Computed values

| formula | space group | system | functional | remark | result | experiment |
|---|---|---|---|---|---|---|
| Hf₄InC₂Se | P6̄m2, #187 | - | PET-OMAD-S (machine-learned potential) | - | elastic constant C44 96.07 GPa; Poisson's ratio (Hill average) 0.225; longitudinal speed of sound in a polycrystal 4.750 km/s; transverse speed of sound in a polycrystal 2.831 km/s; elastic Debye temperature 367.5 K | - |
| Pb₂SnSTe₂ | P3m1, #156 | biaxially strained by -0.8% in the (0001) plane | r2SCAN+rVV10 | - | energy relative to the unstrained cell 0.883 meV/atom; mean in-plane stress, positive in tension -0.587 GPa | - |
| HfGeO4 | I-4m2 | - | PBEsol | - | formation energy -2.57 eV/atom | - |
| VWRhPd | Pmmm, #47 | - | r2SCAN | without LO-TO splitting | highest zone-center phonon frequency 248 cm-1 | - |
| MnFe₂Pb₃ | Cmmm, #65 | - | MS1 | - | density of states within about 0.2 eV of the Fermi level 0.455 states/eV per atom; spin polarisation near the Fermi level 5.01 %; largest spin moment on one atom 3.688 μB | - |
| ZrSe2 | R-3m | - | sX-LDA | - | calculated smallest direct gap 1.596 eV | ZrSe2 (P-3m1): smallest direct gap = 1.61 eV |
| Sc3ZnAl2 | P4/mmm | - | rSCAN | doubtful: it includes the strain energy of another functional's geometry | formation energy -0.48 eV/atom | - |
| Tl₂Ga₂AlN₅ | R3m, #160 | - | r2SCAN | - | volume 13.4 Å³/atom | - |
| BaAg₂Zn | R3̄m, #166 | - | N12 | - | formation energy -0.11 eV/atom | - |
| In₂AlGaSe₄ | I4̄2m, #121 | - | WC | - | lowest optical phonon at the zone centre (negative if imaginary) 28.29 cm⁻¹ | - |
| Al3InAs4 | P-43m | - | BLYP | without LO-TO splitting | highest zone-center phonon frequency 339 cm-1 | - |
| In₂GaAs₂Sb | P3̄m1, #164 | sheared by +2.25% between the [0001] and [11̄00] axes | PET-MAD-S 1.6 (machine-learned potential) | - | energy relative to the unstrained cell 1.334 meV/atom; shear stress 0.849 GPa | - |
| Ca₃GaO | Pm3̄m, #221 | biaxially strained by +1.6% in the (001) plane | PBEsol | - | density of states within about 0.2 eV of the Fermi level 0.708 states/eV per atom | - |
| TaNb₂VC₄ | P3m1, #156 | - | PBEsol | - | density of states within about 0.2 eV of the Fermi level 0.646 states/eV per atom | - |
| ZnIn₂SnAs₄ | I4̄2m, #121 | - | LDA | - | volume 25.9 Å³/atom | - |
| W₃Al₂Si₄ | C2, #5 | - | PET-MAD-S 1.6 (machine-learned potential) | - | bulk modulus 201 GPa | - |
| V₂W₂CN₃ | Pmm2, #25 | - | PET-OMAD-S (machine-learned potential) | - | formation energy -0.66 eV/atom | - |
| Ta₂Mo₂S₇Se | P3m1, #156 | - | HSE12 | - | density of states within about 0.4 eV of the Fermi level 0.331 states/eV per atom | - |
| MgSc2ZrO6 | R3 | - | SevenNet-0 (machine-learned potential) | - | lowest optical phonon at the zone centre (negative if imaginary) 176.6 cm⁻¹ | - |
| mercury(II) hexafluorosilicate (HgSiF₆) | R3̄, #148 | - | HSE06 | - | elastic constant C33 51.99 GPa; elastic constant C44 22.12 GPa; Poisson's ratio (Hill average) 0.214; longitudinal speed of sound in a polycrystal 2.698 km/s; transverse speed of sound in a polycrystal 1.627 km/s; elastic Debye temperature 224.8 K | - |
| TlAl3P4 | P3m1 | - | r2SCAN | - | hole mass (harmonic mean over directions) 0.320 m_e | - |
| ZrAl | P4/mmm, #123 | - | r2SCAN | - | density of states within about 0.2 eV of the Fermi level 0.682 states/eV per atom; mean Fermi velocity 5.280 10⁵ m/s; Drude plasma energy (mean over directions) 5.423 eV; Drude plasma energy (in the basal plane) 5.776 eV; Drude plasma energy (along c) 4.637 eV; resistivity times mean free path, ρλ (mean over directions) 9.923 10⁻¹⁶ Ω m² | - |
| BaAuO₂ | C2/m, #12 | - | r2SCAN | doubtful: two programs disagree under PBEsol | density 8.422 g/cm³ | - |
| VWS₄ | Amm2, #38 | constrained to the NbWS₄ lattice | LDA | - | net magnetic moment 0.10 μB/atom | - |